| formula | symmetry | theory | volume [Å³ per atom] | experimental value |
|---|---|---|---|---|
| Ag15InAl16Se24S8 | P1 | r2SCANh | 23.9 | - |
| CaAs2O4 | P42/mbc | r2SCAN meta-GGA | 17.3 | - |
| Hf2Zr4Pb2SnC4 | P-6m2 | r2SCAN meta-GGA | 17.5 | - |
| HgTiO3 | R3c | HSE06 hybrid DFT | 11.5 | - |
| Al5C3N | P63mc | r2SCAN meta-GGA | 11.3 | volume 11.22 Å³/atom (diffraction) |
| Ta2IrAl3 | P4/mmm | r2SCAN meta-GGA | 15.5 | - |
| Cu3Ni2TaO6 | C2/m | r2SCAN+U | 11.6 | - |
| CaIrZn3 | P4/nmm | r2SCAN meta-GGA | 19.2 | - |